First-principles data

Crystal & Symmetry & System & Method & Volume [Å³/atom] & expt. \\
\hline
Ti5WGa2 & I4/mmm & - & HSE06 & 16.0 & - \\
Zr2ZnGa & P4/mmm & - & PBEsol & 17.9 & - \\
BaSr4N2S2 & C2/m, #12 & - & PBEsol & 25.3 & - \\
TlPS2Se2 & P1 & - & r²SCAN+SOC & 27.6 & - \\
Al3B3As4Sb2 & P3m1, #156 & - & r2SCAN & 20.0 & - \\
V8MoWAl2 & I4/mmm & - & HISS & 13.7 & - \\
InGa2AlSb4 & I-4, #82 & +3% uniaxial strain along [110] & PET-MAD-S 1.6 (machine-learned potential) & 30.9 & - \\
hexagonal-diamond Ge & P63/mmc, #194 & -1% uniaxial strain along [1-100] & Tersoff (force field) & 22.5 & unstrained Ge (Fd-3m): volume 22.63 Å³/atom (diffraction) \\
NbOsBi & F-43m, #216 & - & PBEsol & 20.6 & - \\
CsAg2ScP2O8 & P-3m1, #164 & - & LDA & 13.1 & - \\
InAl2Ga2As5 & Imm2, #44 & - & r2SCAN & 23.8 & - \\
InAlGa3PAs4 & Cm & - & r2SCAN & 23.3 & - \\
MgCd2Zn2Se5 & I-4m2, #119 & - & PBEsol & 25.3 & - \\
BaAuIn3 & I4mm, #107 & -1% biaxial strain in the (110) plane & PBEsol & 26.8 & - \\
Ag2AlGaS4 & I-4 & - & PBEsol & 20.8 & - \\
GeBiTe3 & R-3 & - & r²SCAN+D3(BJ) & 33.8 & - \\